{"compound": "P2Te4Ti3Zr", "system": "two-dimensional (2D) nanosheet", "method": "PET-OMAD-S (machine-learned potential)", "E_form [eV per atom]": -1.00}
{"compound": "alpha-cadmium sulfate", "space_group": "Pmn2_1", "experimental value": "formation enthalpy -933.2 kJ/mol (powder, standard thermochemical table)", "method": "SevenNet-0 (machine-learned potential)", "E_form [eV per atom]": -1.40}
{"compound": "BiSbSe2Te", "space_group": "R3m", "method": "optB88-vdW", "remark": "doubtful: it includes the strain energy of another functional's geometry", "E_form [eV per atom]": -0.25}
{"compound": "MgZn3O4", "space_group": "Cm", "method": "MACE-MPA-0 (machine-learned potential)", "E_form [eV per atom]": -1.87}